Simulation summary

crystal	space group	functional	remark	volume per atom [Å³/atom]	expt.
MnZn3	Pm-3m	PBEsol	not the ground state	13.0	volume 14.38 Å³/atom (diffraction)